First-principles data

DFT (r2SCAN) predicts that monoclinic AuAsO4 (C2/c) has an electronic permittivity by r2SCAN of 4.13.

r2SCAN+rVV10 gives orthorhombic Ti5Bi4Sr2O18 (Aea2) a density of 7.09 g/cm³, an energy above competing phases of 4 meV/atom and a cohesive energy of 5.86 eV/atom.

DFT (r2SCAN) predicts that hexagonal BiZnMg14 (P-6m2) has a bulk modulus of 42 GPa.

r2SCAN+rVV10 gives Sr2ZnSbP (Cmc21) a net moment of 0.0 μB per atom.

r2SCAN+rVV10 gives KCuZnTe2 (Cm) (no spin) a density of 5.27 g/cm³ and a cohesive energy of 2.95 eV/atom. As measured, KCuZnTe2 (tetragonal, I4/mmm) has a density of 5.172 g/cm³ (calculated from X-ray cell).

hybrid DFT (HSE06) predicts that B20 OsSi has a net moment of 0.0 μB per atom.

r2SCAN+rVV10 predicts that monoclinic Ti8C3N4 (C2/m) has a net moment of 0.0 μB per atom.

DD-RSH-CAM with spin-orbit coupling gives rhombohedral BiYO3 (R3c) a calculated band gap of 4.9 eV. As measured, BiYO3 (defective fluorite-type cubic, Fm-3m) has a smallest direct gap of 3.6 eV (film, spectroscopic ellipsometry and optical transmission).

hybrid DFT (HSE06) predicts that spinel MgLu2S4 has a calculated least direct gap of 2.89 eV, a density of 5.04 g/cm³ and an energy above competing phases of -14 meV/atom.

r2SCAN+rVV10 gives cubic Ta6Ba4O19 (I23) a net moment of 0.0 μB per atom.

r2SCAN+rVV10 predicts that orthorhombic GeS has an energy of formation of -0.3 eV per atom. In the lab, it shows a formation enthalpy of -69 kJ/mol, or -0.358 eV/atom (orthorhombic).

r2SCAN+rVV10 gives orthorhombic Si2Te (Cmcm) a net moment of 0.0 μB per atom.